{"compound": "MgCoO2", "space_group": "#166", "method": "LDA+U", "maximum local spin moment [μB]": 2.617}
{"compound": "MnHfO2Br2", "space_group": "#35", "method": "vdW-DF-cx", "maximum local spin moment [μB]": 4.392}
{"compound": "Ag2GaVTe4", "space_group": "#82", "method": "LDA", "maximum local spin moment [μB]": 1.720}
{"compound": "Fe2CrO4", "space_group": "#74", "method": "r²SCAN", "maximum local spin moment [μB]": 3.940}
{"compound": "Mn2BiCl", "space_group": "#156", "system": "at 6 GPa", "method": "GGA-PBE", "remark": "doubtful: differences from other cells or methods may come from unequal k-meshes, smearings or other settings", "maximum local spin moment [μB]": 3.630}
{"compound": "Ca3CdCrO6", "space_group": "#167", "method": "r²SCAN", "maximum local spin moment [μB]": 2.100}
{"compound": "CaNi4O7", "space_group": "C2/c", "method": "r²SCAN", "maximum local spin moment [μB]": 1.750}
{"compound": "ZnCr2Se4", "space_group": "Fd-3m", "method": "GGA-PBE", "maximum local spin moment [μB]": 2.845, "measured": "ordered moment = 3.04 μB (for Cr, at 1.5 K, by neutron diffraction, on a powder)"}
{"compound": "RbK7Co2O6", "space_group": "#12", "method": "PBE+U", "maximum local spin moment [μB]": 2.560}
{"compound": "Rb2Na4Ni2O5", "space_group": "P42/mnm", "method": "PBE+U", "maximum local spin moment [μB]": 1.580}
{"compound": "Fe4CoB2As", "space_group": "#140", "method": "GGA-PBE", "maximum local spin moment [μB]": 1.660}
{"compound": "rhombohedral LaFeO3", "space_group": "R-3c", "system": "spins alternating (0001) planes", "method": "GGA-PBE", "maximum local spin moment [μB]": 3.731, "total energy with respect to the ferromagnetically initialised solution [meV per Fe atom]": -126.0, "measured": "LaFeO3 (Pnma): ordered moment = 3.77 μB (powder, for Fe, time-of-flight neutron diffraction)"}
{"compound": "EuAl2Si2", "space_group": "#164", "system": "+0.5% uniaxial strain along [0001]", "method": "WC", "maximum local spin moment [μB]": 6.674}
{"compound": "KLi2MnO3", "space_group": "#63", "method": "PBE+U", "maximum local spin moment [μB]": 3.750}
{"compound": "orthorhombic BiMnO3", "method": "PBE+U", "maximum local spin moment [μB]": 3.940, "measured": "BiMnO3 (monoclinic perovskite, C2): ordered moment = 3.2 μB (for Mn, 20 K, neutron powder diffraction)"}
{"compound": "CeRuPO", "space_group": "#129", "system": "at 20 GPa", "method": "GGA-PBE", "remark": "doubtful: the run may have ended in a false, metastable or unconverged electronic or spin state", "maximum local spin moment [μB]": 0.000}
{"compound": "CsBaMnO3", "space_group": "Cmce", "method": "PBE+U", "maximum local spin moment [μB]": 3.830}
{"compound": "VNbO4", "space_group": "#7", "method": "HSEsol", "maximum local spin moment [μB]": 1.802}
{"compound": "CsKMnF6", "space_group": "#63", "method": "PBE+U", "maximum local spin moment [μB]": 2.970}
{"compound": "RbNiSnO4", "space_group": "Pnma", "method": "PBE+U", "maximum local spin moment [μB]": 2.040}
{"compound": "Li2Co3F8", "space_group": "#166", "system": "at 2 GPa", "method": "LDA+U", "maximum local spin moment [μB]": 2.696}
{"compound": "AgMnTiO4", "space_group": "#62", "method": "PBE+U", "maximum local spin moment [μB]": 3.930}
{"compound": "Eu2Pt7In16", "space_group": "Cmmm", "method": "PBE+U", "maximum local spin moment [μB]": 6.730}
{"compound": "KMgNiO6I", "space_group": "#149", "method": "HSEsol", "maximum local spin moment [μB]": 1.690}
{"compound": "Li2MnFeO4", "space_group": "#3", "system": "-1% biaxial strain in the (001) plane", "method": "GGA-PBE", "maximum local spin moment [μB]": 3.512, "E(ε) − E(0) [meV per atom]": 1.182, "average in-plane stress (tensile positive) [GPa]": -2.104}
{"compound": "La3Al5MnO14", "space_group": "P321", "method": "r²SCAN", "maximum local spin moment [μB]": 2.900}
{"compound": "KPtFeF5", "space_group": "Imma", "method": "r²SCAN", "maximum local spin moment [μB]": 3.710}
{"compound": "LiVF3", "space_group": "#148", "method": "revTPSS", "maximum local spin moment [μB]": 2.363}
{"compound": "cubic double perovskite Ba2YRuO6", "method": "GGA-PBE", "maximum local spin moment [μB]": 1.851, "measured": "ordered moment = 2.2 μB (B-site ordered cubic double perovskite, powder, for Ru, neutron diffraction)"}
{"compound": "Mo4AlS8", "space_group": "F-43m", "system": "-0.75% biaxial strain in the (001) plane", "method": "GGA-PBEsol", "maximum local spin moment [μB]": 0.077, "E(ε) − E(0) [meV per atom]": 1.236, "average in-plane stress (tensile positive) [GPa]": -1.310}
{"compound": "Sr2NiWO6", "space_group": "#225", "system": "on the lattice of Ba2NiWO6", "method": "PBE0", "maximum local spin moment [μB]": 1.757, "measured": "unstrained Sr2NiWO6 (tetragonal B-site ordered double perovskite, I4/m): ordered moment = 1.9 μB (for Ni, 1.5 K, neutron powder diffraction)"}
{"compound": "Li2NiAs2O7", "space_group": "#74", "method": "PBE+U", "maximum local spin moment [μB]": 1.780}